Simulation summary

According to r²SCAN, SrLa2SnO6 (space group R-3) (-1.5% [11-20] uniaxial strain) has an energy relative to the unstrained cell of 1.615 meV/atom and a uniaxial stress, positive in tension of -2.168 GPa.

At the HSE level, Mg2SbN (space group R-3m) (using the Mg2BiN cell parameters) shows a density of states within about 0.2 eV of the Fermi level of 0.094 states/eV per atom.

According to GFN1-xTB (tight binding), Pb3SnTe4 (space group R-3m) has a lowest optical phonon at the zone centre (negative if imaginary) of 50.05 cm⁻¹.

At the GGA-PBEsol level, Ag5Pt (space group Cmmm) shows a bulk modulus of 141 GPa.

At the Stillinger-Weber (force field) level, ordered Cd0.6Hg0.4Se (space group I-4m2) shows a lowest optical phonon at the zone centre (negative if imaginary) of 43.78 cm⁻¹.

At the PBEsol+DMFT level, HfMoCN (space group Pmn21) shows a largest lasting moment of a d shell in the paramagnet of 0.235 μB, a largest instantaneous moment of a d shell of 1.754 μB and a mass enhancement of the quasiparticles of 1.185.

According to MACE-MPA-0 (machine-learned potential), InBiS4 (space group P2/c) has a volume of 25.0 Å³ per atom.

At the HSE level, BaPd2Zn (space group R-3m) shows a volume of 23.8 Å³ per atom.

At the SCAN+rVV10 level, yttrium orthoaluminate (YAlO3) (space group Imma) (-1% [100] uniaxial strain) shows a volume of 10.0 Å³ per atom. Measurements on unstrained YAlO3 (P63/mmc) find a volume of 12.34 Å³/atom (diffraction).

According to HISS+SOC, Hf2ZrSeTe5 (space group P3m1) has a calculated band gap of 0.00 eV.

At the WC level, Rb2AuH (space group R-3m) shows a mean electron mass of 0.37 electron masses.

According to PET-OMAD-S (machine-learned potential), Nb4V3Mo2 (space group P-3m1) has a volume of 15.5 Å³ per atom.

At the PBEsol+DMFT level, Co2NiPt2Cu (space group I4/mmm) shows a largest lasting moment of a d shell in the paramagnet of 1.384 μB, a largest instantaneous moment of a d shell of 1.823 μB and a mass enhancement of the quasiparticles of 3.037.

According to PET-MAD-S 1.6 (machine-learned potential), BCT-zinc(II) oxide has a volume of 12.3 Å³ per atom. In the lab, ZnO (P63mc) shows a volume of 11.90 Å³/atom (298 K, diffraction).

According to r²SCAN+D3(BJ), W2SnS3Se3 (space group Cm) (-0.8% equibiaxial strain in (001)) (remark: without LO-TO splitting) has a top optical phonon of 383 cm⁻¹.

According to HSEsol, MoV2S6 (space group R-3) has a calculated band gap of 0.00 eV.

According to SCAN+rVV10, CaCrMnP2 (space group I-4m2) ((100) plane strained biaxially by +3%, remaining dimensions unchanged) has a net moment of 0.79 μB per atom.

According to mBJ, ordered Al0.5In1.5S3 (space group Cm) has a mean electron mass of 0.44 electron masses.

At the PET-OMat-S (machine-learned potential) level, TlYTe2 (space group R3m) shows an elastic constant C44 of 15.59 GPa, a Poisson's ratio (Hill average) of 0.287, a longitudinal speed of sound in a polycrystal of 2.770 km/s, a transverse speed of sound in a polycrystal of 1.513 km/s and an elastic Debye temperature of 152.8 K.

According to HSE, B2NP (space group P3m1) ((11-20) plane strained biaxially by +3%, remaining dimensions unchanged) has a calculated band gap of 1.29 eV.

At the PET-OMat-S (machine-learned potential) level, ZrPtZn (space group P-62m) shows an energy of formation of -0.84 eV per atom.

According to GGA-PBEsol, Au3In (space group Pmm2) (on the lattice of Au3Ag) has a density of states within about 0.2 eV of the Fermi level of 0.322 states/eV per atom, a mean Fermi velocity of 9.491 10⁵ m/s, a Drude plasma energy (mean over directions) of 7.531 eV and a resistivity times mean free path, ρλ (mean over directions) of 9.970 10⁻¹⁶ Ω m².

According to r²SCAN, RaMg2SeS2 (space group Immm) (remark: without LO-TO splitting) has a top optical phonon of 306 cm⁻¹.

According to HSE, copper germanium sulfide (Cu2GeS3) (space group Imm2) (-1.2% [001] uniaxial strain) has an energy relative to the unstrained cell of 0.476 meV/atom and a uniaxial stress, positive in tension of -0.683 GPa.

At the GGA-PBEsol level, InGaTe5 (space group I-4) (remark: doubtful) shows a mean electron mass of 0.17 electron masses.

According to r²SCAN, CoSnCl5F (space group P1) (under 2 GPa pressure) (remark: without LO-TO splitting) has a top optical phonon of 424 cm⁻¹.

At the HSE level, SrCuInS3 (space group Cmcm) shows a density of 4.807 g/cm³, a mean distance to the nearest neighbour of 2.504 Å, a lattice constant a of 3.886 Å, a lattice constant b of 12.77 Å, a lattice constant c of 10.09 Å and a mean distance from the In site to its 6 nearest neighbours of 2.662 Å.

According to r²SCAN, BaZrO3 (space group I4/mcm) has a lattice constant a of 5.945 Å, a lattice constant c of 8.412 Å, a density of 6.178 g/cm³, a mean distance to the nearest neighbour of 2.268 Å and a mean distance from Ba to its 12 nearest neighbours of 2.973 Å. Experimentally, BaZrO3 (cubic perovskite, Pm-3m) has a density of 6.24 g/cm³.

At the r²SCAN level, Ca8CoPt (space group Fm-3m) (remark: doubtful) shows an energy of mixing from Ca4Co and Ca4Pt in the Pm-3m structure of -3.191 meV/atom.

According to SevenNet-l3i5 (machine-learned potential), c-boron nitride (shear strain of +2.25% between the [110] and [001] directions) (remark: without LO-TO splitting) has a top optical phonon of 831 cm⁻¹. Experimentally, unstrained BN (zinc blende, F-43m) has a highest zone-centre phonon of 1055 cm⁻¹ (UV Raman).

At the GGA-PBEsol level, baddeleyite-type NbNO (space group P21/c) (+1.5% biaxial strain in the (010) plane) (remark: without LO-TO splitting) shows a top optical phonon of 786 cm⁻¹.

According to r²SCAN, CrTaAs2 (space group P-3m1) has a net moment of 0.00 μB per atom.